{"formula": "ordered W0.5Mo0.5C", "sg": "P-6", "xc": "MS-PBEl", "atomic volume [Å³ per atom]": 11.1}
{"formula": "ordered In2.5Ga0.5PBi2", "sg": "C2", "xc": "HSE06 hybrid DFT", "atomic volume [Å³ per atom]": 32.4}
{"formula": "Ti3Cu4", "sg": "I4/mmm", "case": "uniaxial [001] strain of +1%", "measured": "unstrained Ti3Cu4 (I4/mmm): volume = 13.86 Å³/atom (diffraction)", "xc": "HISS", "atomic volume [Å³ per atom]": 13.9}
{"formula": "NbTe2Br2", "sg": "P-1", "xc": "rVV10", "atomic volume [Å³ per atom]": 30.1}
{"formula": "ordered Mg0.25Cd0.25Zn0.5O", "sg": "P-42m", "xc": "SevenNet-0 (machine-learned potential)", "atomic volume [Å³ per atom]": 13.5}
{"formula": "B2NP", "sg": "I-42d", "case": "-1% uniaxial strain along [100]", "xc": "vdW-DF-cx", "atomic volume [Å³ per atom]": 8.6}
{"formula": "L12 TiPd3", "sg": "Pm-3m", "measured": "volume = 13.94 Å³/atom (diffraction)", "xc": "PET-OMat-S (machine-learned potential)", "atomic volume [Å³ per atom]": 15.1}
{"formula": "C3Si4Ge7", "sg": "R3m", "xc": "DFT (PBEsol)", "atomic volume [Å³ per atom]": 17.1}
{"formula": "CuMoO4-III", "sg": "P-1", "case": "ε_biax = -3% in the (010) plane", "measured": "unstrained CuMoO4 (P-1): volume = 11.13 Å³/atom (diffraction)", "xc": "DFT (PBEsol)", "remark": "not the ground state; doubtful", "atomic volume [Å³ per atom]": 10.6}
{"formula": "L21 HfPd2Sn", "xc": "DFT (PBEsol)", "atomic volume [Å³ per atom]": 17.3}
{"formula": "half-Heusler ZrRhBi", "case": "ε_biax = -2% in the (001) plane", "xc": "optB88-vdW", "atomic volume [Å³ per atom]": 21.8}
{"formula": "PdCu", "sg": "C2/m", "measured": "PdCu (Pm-3m): volume = 13.34 Å³/atom (diffraction)", "xc": "DFT (PBEsol)", "atomic volume [Å³ per atom]": 13.0}
{"formula": "Ga4N2PAs", "sg": "I-4", "xc": "DFT (PBEsol)", "atomic volume [Å³ per atom]": 15.6}
{"formula": "Al2B3N4Sb", "sg": "Imm2", "xc": "DFT (PBEsol)", "atomic volume [Å³ per atom]": 10.5}
{"formula": "Ti3S4Te2", "sg": "P-3m1", "xc": "r²SCAN+rVV10", "atomic volume [Å³ per atom]": 21.9}
{"formula": "beta-GaSe", "measured": "volume = 24.24 Å³/atom (diffraction)", "xc": "r²SCAN+D3(BJ)", "atomic volume [Å³ per atom]": 24.6}
{"formula": "NaAgC2N2", "sg": "R-3m", "measured": "NaAgC2N2 (C2/c): volume = 17.61 Å³/atom (diffraction)", "xc": "DFT (PBEsol)", "atomic volume [Å³ per atom]": 17.2}
{"formula": "Cs2SeN2", "sg": "R-3m", "xc": "SCAN", "atomic volume [Å³ per atom]": 30.9}
{"formula": "Nb5C2N3", "sg": "P-6m2", "xc": "PET-OMat-S (machine-learned potential)", "atomic volume [Å³ per atom]": 11.4}
{"formula": "LiPdAu6", "sg": "I4/mmm", "xc": "DFT (PBEsol)", "atomic volume [Å³ per atom]": 16.2}
{"formula": "VAlC2", "sg": "P3m1", "xc": "LAK", "atomic volume [Å³ per atom]": 11.1}
{"formula": "CsCd2", "sg": "Imma", "xc": "DFT (PBEsol)", "remark": "doubtful: two programs disagree under PBEsol", "atomic volume [Å³ per atom]": 34.7}
{"formula": "Ti3CuN2", "sg": "P6_3/mmc", "xc": "PET-MAD-S 1.6 (machine-learned potential)", "atomic volume [Å³ per atom]": 11.3}
{"formula": "SrCa5Se6", "sg": "C2/m", "xc": "PET-OMat-S (machine-learned potential)", "atomic volume [Å³ per atom]": 27.3}